Simulation summary

1. orthorhombic PbAg2ZrTe4 (space group Cmm2): SevenNet-l3i5 (machine-learned potential) mean atomic volume 36.3 A^3/atom
2. HfGeSi2Se8 (space group P3m1): DFT-r2SCAN mean atomic volume 49.0 A^3/atom
3. trigonal AgPd (space group P3m1): EAM (force field) mean atomic volume 15.9 A^3/atom
4. hexagonal LaPd2In (space group P63/mmc), at 2 GPa: DFT-r2SCAN mean atomic volume 21.7 A^3/atom [measured: LaPd2In (P63/mmc) at ambient pressure: volume = 21.84 Å³/atom (293 K, diffraction)]
5. Na4LiBr5 (space group I4/mmm), -0.5% uniaxial strain along [001]: DFT-r2SCAN mean atomic volume 25.2 A^3/atom
6. Hf3Ge3N8 (space group R-3m): DFT-PBEsol mean atomic volume 11.6 A^3/atom
7. cubic ordered Na2Se0.25S0.75 (space group Pm-3m): PET-OMat-S (machine-learned potential) mean atomic volume 24.4 A^3/atom
8. rhombohedral ordered Sc0.5In0.25Al0.25N (space group R-3m), +1% uniaxial strain along [0001]: DFT-PBEsol mean atomic volume 10.9 A^3/atom
9. tetragonal Pd3As (space group I-4), +1% biaxial strain in the (001) plane: DFT-PBEsol mean atomic volume 15.0 A^3/atom
10. Ga2AlInSb4 (space group Pmm2), +4.5% uniaxial strain along [010]: DFT-PBE mean atomic volume 32.4 A^3/atom
11. orthorhombic CaPrMn2O6 (space group Pmn21): PBE+U mean atomic volume 11.6 A^3/atom
12. tetragonal SrTiO3 (space group I4/mcm), -1% uniaxial strain along [001]: PET-OMat-S (machine-learned potential) mean atomic volume 12.2 A^3/atom [measured: unstrained SrTiO3 (I4/mcm): volume = 11.84 Å³/atom (diffraction)]
13. LiAlO2 (space group P41212), +1% biaxial strain in the (001) plane: rigid-ion Morse (force field) mean atomic volume 10.1 A^3/atom [measured: unstrained LiAlO2 (P41212): volume = 10.52 Å³/atom (diffraction)]
14. trigonal ordered Ga0.5Al0.5N (space group P3m1): revPBE mean atomic volume 11.3 A^3/atom
15. rhombohedral ordered Na0.5Li0.5NbO3 (space group R3): DFT-PBEsol mean atomic volume 11.3 A^3/atom
16. orthorhombic LiCr3O8 (space group Pnnm), spins ferromagnetic: DFT-r2SCAN mean atomic volume 11.6 A^3/atom
17. PbSe (space group Pm-3m): rVV10 mean atomic volume 27.6 A^3/atom [measured: PbSe (Fm-3m): volume = 28.71 Å³/atom (diffraction)]
18. orthorhombic TaTi3Si8 (space group Pmm2): DFT-PBEsol mean atomic volume 14.1 A^3/atom
19. rhombohedral ordered Ge0.125Si0.875 (space group R3m), -1.5% uniaxial strain along [0001]: DFT-PBEsol mean atomic volume 20.2 A^3/atom
20. rhombohedral ordered Hf0.5Ti0.5S2 (space group R-3m): MACE-MPA-0 (machine-learned potential) mean atomic volume 17.0 A^3/atom
21. hexagonal Mg14AgSb (space group P-6m2): SevenNet-l3i5 (machine-learned potential) mean atomic volume 22.4 A^3/atom
22. Ge3Si5 (space group P3m1): PET-OMat-S (machine-learned potential) mean atomic volume 21.5 A^3/atom
23. orthorhombic Li2AgF4 (space group Cmmm): DFT-PBEsol mean atomic volume 12.2 A^3/atom
24. MgZn5S6 (space group P3m1): PBE+D3 mean atomic volume 20.1 A^3/atom